Computed values

Compound; Space group; System; observed; Theory; Remark; Result
Heusler Fe2MnSi; -; +1.5% (001) biaxial strain; -; DFT-PBEsol; -; "D_calc 7.553 g/cm3; ⟨dNN⟩ 2.405 Å; shortest center-to-vertex distance in the Mn coordination polyhedron 2.405 Å; first-shell Mn bond distance (max.) 2.405 Å; strain perpendicular to the (001) plane -2.411 %"
IrCu4Ag2; Imm2; -; -; SOGGA; -; ΔHf 0.20 eV/atom
C2N2Te3; Pnma; -; -; HSE06+D3(BJ); -; computed energy band gap 2.32 eV
cubic NbNaO3; -; under 8 GPa pressure; NbNaO3 (Pbcm) at ambient pressure: smallest direct gap = 4.45 eV (295 K, spectroscopic ellipsometry); v2-sregTM; -; computed lowest direct band-gap energy E_dir 2.683 eV
Ag; -; +0.75% (111) biaxial strain; unstrained Ag (Fm-3m): band gap = 0 eV (a metal, no gap); DFT (r2SCAN); -; computed energy band gap 0.00 eV
Sn2Al2AgLiSe8; Imm2; -; -; hybrid DFT (HSE06); -; "absorption edge at α = 10 μm⁻¹ 2.805 eV; R at 589 nm 24.20 %; index of refraction n for 589 nm light 2.881; extinction coefficient k at 589 nm 0.376; index of refraction n for 193 nm light 2.292; extinction coefficient k at 193 nm 2.392"
Al2In3P3As2; R3m; -2.4% (0001) biaxial strain; -; hybrid DFT (HSE06); -; "length of lattice vector a 4.011 Å; lattice parameter c 51.05 Å; D_calc 4.490 g/cm3; ⟨dNN⟩ 2.461 Å; shortest center-to-vertex distance in the As coordination polyhedron 2.457 Å; first-shell As bond distance (max.) 2.615 Å"
In3Pd2Hf3; P-62m; -; -; DFT (r2SCAN); -; average DOS within approximately ±0.2 eV of the Fermi level 0.614 states/eV per atom
V4C2InSn; P-6m2; -; -; DFT-PBEsol; -; "elastic constant C44 109.7 GPa; Poisson's ratio (Voigt–Reuss–Hill average) 0.251; speed of sound (longitudinal, polycrystalline) 6.450 km s⁻¹; speed of sound (shear waves, polycrystal) 3.719 km s⁻¹; Debye temperature (elastic) 522.6 K"
C4H7I2NTe2; Cc; -; -; WC; doubtful; CBM effective mass 2.00 mₑ
Ti2FeN; P63/mmc; on the lattice of Hf2FeN; -; PBEsol+SOC; -; "average DOS within approximately ±0.2 eV of the Fermi level 1.013 states/eV per atom; maximum atom-resolved spin moment 2.085 μB; highest atom-resolved orbital moment mL in absolute value 0.080 μB"
GaFe4Sc; F-43m; parallel magnetic moments; -; WC; -; "average DOS within approximately ±0.2 eV of the Fermi level 0.668 states/eV per atom; spin polarisation in the vicinity of the Fermi level -17.88 %; maximum atom-resolved spin moment 1.681 μB"
AgPt; R-3m; -; -; DFT (LDA); -; "average DOS within approximately ±0.2 eV of the Fermi level 0.736 states/eV per atom; average electron speed at the Fermi level 4.953 10⁵ m/s"
SnBa3O4; Amm2; -; -; HSE06+BSE; -; median photon energy of the optical transitions 6.180 eV
Y8Te3; R-3m; -; -; SevenNet-0 (machine-learned potential); -; cell volume per atom 32.0 A^3/atom
Hf3ZrS7Se; P3m1; -; -; r2SCAN+D3(BJ); -; cell volume per atom 22.7 A^3/atom
Hf3In2YC5N; P1; -; -; optPBE-vdW; -; average DOS within approximately ±0.4 eV of the Fermi level 0.404 states/eV per atom
SnCaO3; P4/mbm; using the CaZrO3 cell parameters; -; hybrid DFT (HSE06); -; "⟨dNN⟩ 2.156 Å; avg. NN distance at the Sn site (6 neighbors) 2.068 Å"
SrAsP2; P-1; using the BaAsP2 cell parameters; -; B1WC; -; computed energy band gap 1.34 eV
ZrMnSc2O6; R3; -; -; rigid-ion Morse (force field); -; wavenumber of the lowest-lying optical phonon at the Brillouin zone centre (negative if imaginary) 165.1 cm-1
NbS; P-6m2; -; -; rSCAN; -; "average DOS within approximately ±0.2 eV of the Fermi level 0.607 states/eV per atom; average electron speed at the Fermi level 5.731 10⁵ m/s"
Cs2ScI5; P4/mmm; +1.5% uniaxial strain along [001]; -; DFT (LDA); doubtful; harmonic average of the effective mass of holes over crystal directions 0.919 mₑ
C6H5BrN2; P-1; -; -; optPBE-vdW; doubtful; harmonic average of the effective mass of holes over crystal directions 4.620 mₑ
trigonal Se; P3121; -; hole mass = 1.4 m_e (trigonal, density-of-states); rev-vdW-DF2; doubtful: it relaxed to a cell whose proportions differ from the given one's by over 8%; "harmonic average of the effective mass of holes over crystal directions 0.251 mₑ; median photon energy of the optical transitions 2.289 eV"
SnSr3S; Pm-3m; -; -; DFT-PBEsol; -; "arithmetic mean of the Voigt and Reuss shear moduli 24.35 GPa; Hill Young's modulus EH 59.32 GPa; elastic constant C11 90.87 GPa; elastic constant C12 7.13 GPa; elastic constant C44 16.67 GPa; Poisson's ratio (Voigt–Reuss–Hill average) 0.218"
IrNb2Ge2; P4/mbm; -; -; vdW-DF2; -; average DOS within approximately ±0.2 eV of the Fermi level 0.819 states/eV per atom
γ′-Ni3Al; Pm-3m; -0.8% uniaxial strain along [111]; -; vdW-DF2; -; cell volume per atom 12.0 A^3/atom
NbAlLu2O7; Cm; -; -; DFT-PBEsol; doubtful; CBM effective mass 2.69 mₑ
WO3; Pbcn; under uniaxial strain of +3.6% in the [001] direction; unstrained WO3 (P21/c): volume = 13.24 Å³/atom (diffraction); DFT (r2SCAN); -; cell volume per atom 13.7 A^3/atom
AlSn2MgCa; I-4m2; -; -; DFT-PBEsol; -; average DOS within approximately ±0.2 eV of the Fermi level 0.336 states/eV per atom
BiInLi2Cl6; R-3; -; -; MACE-MPA-0 (machine-learned potential); without LO-TO splitting; highest phonon wavenumber at q = 0 (without LO–TO splitting) 283 cm-1
Sr4CaZn; P4/mmm; -3.6% biaxial strain in the (001) plane, other dimensions held; -; r2SCAN+SOC; -; computed energy band gap 0.00 eV